compound & space group & case & functional & calculated maximum bandgap in the neighbourhood of the Fermi energy [eV] & calculated energy gap between occupied and unoccupied states [eV] & experimental value \\
\hline
beryllium oxide & #176 & - & revPBE0 & 9.178 & 9.178 & BeO (wurtzite, P63mc): band gap = 10.6 eV \\
phosphorus & - & point defect $\mathrm{As_{P}}$ in a sheet, 1-in-48 replacement & HSE06 hybrid DFT & 1.582 & 1.582 & - \\